First-principles data

BiTeSe (C2/m)
functional: r²SCAN+rVV10
mean atomic volume: 31.9 Å³/atom

ZnSeO3 (Pnma)
functional: r²SCAN+rVV10
mean atomic volume: 11.3 Å³/atom
expt.: ZnSeO3 (Pbca): volume = 13.40 Å³/atom (diffraction)

Ag7CuAl7BTe16 (P2)
functional: HSEsol
mean atomic volume: 28.9 Å³/atom

AgZnGaTe3 (C2221)
functional: r²SCAN+rVV10
mean atomic volume: 29.4 Å³/atom

BaSc2OTe2 (P4/mmm)
functional: r²SCAN
mean atomic volume: 25.3 Å³/atom

BaBiO3 (P-1)
functional: GGA-PBEsol
mean atomic volume: 16.8 Å³/atom
expt.: BaBiO3 (C2/m): volume = 16.35 Å³/atom (diffraction)

LaWN3 (P-1), no spin
functional: r²SCAN
mean atomic volume: 17.6 Å³/atom

Ge23N32Te (R-3m), spin-paired calculation
functional: r²SCANh
mean atomic volume: 10.0 Å³/atom

Nb2TeSe3I4 (P-1)
functional: r²SCAN+rVV10
mean atomic volume: 30.9 Å³/atom

AlSi4C4N (P3m1)
functional: r²SCAN
mean atomic volume: 10.4 Å³/atom

ScWN3 (R3c)
functional: HSE06
mean atomic volume: 11.5 Å³/atom

Co2TaAl (Fm-3m)
functional: r²SCAN
mean atomic volume: 13.0 Å³/atom